DFT results

beta-Si3N4, Ge_{Si}, 1/12 substitution / PET-OMat-S (machine-learned potential) / energy of substitution: 2.55 eV
NbMo2 in #164 / PET-OMAD-S (machine-learned potential) / formation energy per atom: -0.07 eV/atom
2H-WS2 in P63/mmc, sheet, 1 layer / r²SCAN / conduction band minimum below the vacuum level: 3.89 eV [experimental value: WS2 (R3m): electron affinity = 3.62 eV (film, 1 layer, inverse photoemission with UPS)]
Bi2Sb6Se5STe6 in #6 / r2SCAN+D4 / orientationally averaged effective hole mass (harmonic average): 0.170 m_0
MgFe2O3, (001) slab, around 13 Å in thickness / PBEsol / a-axis lattice constant: 2.970 Å / average nearest-neighbor distance: 2.083 Å / z_max − z_min of the atomic positions: 10.86 Å
ordered Hf0.5Zr0.5O2 in #7 / PBEsol / volume: 11.1 Å^3/atom
Hf2CoCuGe2 in #160, (11-20) surface, t_film = 8.2 Å / r²SCAN / E_vac − E_VBM: 4.19 eV
NaAgCl2 in #59 / PBEsol / volume: 21.0 Å^3/atom
Hg2ZnTe3 in Imm2, (010) surface, 13.8 Å film / PBE+D3 / conduction band minimum below the vacuum level: 4.16 eV
VMoC2 in #166, (10-10) surface, t_film = 4.3 Å / PBEsol / density of electronic states g(E) within roughly 0.2 eV on either side of the Fermi level: 0.564 states/eV per atom
ordered Ge0.5Si2.5N4 in #82, neutral V_{Si} (site 2 of 2), 28 atoms/cell / PBE / net spin magnetic moment per cell: 4 Bohr magnetons / largest single-site spin moment (m_max): 0.480 Bohr magnetons
HfPtSi in #216, neutral V_{Si}, 24-atom supercell, referenced to the pure elements / LDA / defect formation enthalpy ΔHf: 4.18 eV
HfNi2Si2 in #139, Ga_{Si}, 25% Ga doping, -1.6% biaxial strain in the (001) plane / AM05 / density of electronic states g(E) within roughly 0.4 eV on either side of the Fermi level: 0.626 states/eV per atom
MgCu4Sn in #216, Sb_{Sn}, 1/4 substitution / PET-OMAD-S (machine-learned potential) / energy of substitution: 0.31 eV
hexagonal LaCl3 in #176 / PBEsol / volume: 25.8 Å^3/atom
Ga2AlP2As in #156, C_{As}, 1/4 substitution / PBE / calculated largest gap near EF: 1.097 eV / calculated gap between the highest occupied and lowest unoccupied levels: 0.000 eV
Lu3ScS4 in #221 / PBEsol / density of electronic states g(E) within roughly 0.4 eV on either side of the Fermi level: 0.450 states/eV per atom
ordered PtGe0.5Si0.5 in #31, (100) surface, t_film = 7.3 Å / PBE / surface formation energy: 1.22 J m-2
AgCuI2 in #11 / HSEsol / calculated band gap Eg: 2.22 eV
NiNb2S5 in #63, 2D sheet, 2-layer / PBEsol / work function: 5.51 eV
ZrSSe in P3m1, sheet, 4 layers / HSE06@PBE / calculated band gap Eg: 1.32 eV [experimental value: bulk ZrSSe (alloy, P-3m1): band gap = 1.32 eV (optical absorption)]
LaNi2Ge2 in I4/mmm, (100) surface, 4.2 Å film / PBEsol / work function: 3.95 eV
Y2ClF in R3m, (11-20) surface, 5.5 Å film / PBE / E_vac − E_VBM: 2.77 eV
SnO2 in I-42d, (110) surface, 6.2 Å film / PBE / calculated band gap Eg: 1.69 eV [experimental value: bulk SnO2 (tetragonal, P42/mnm): band gap = 3.6 eV]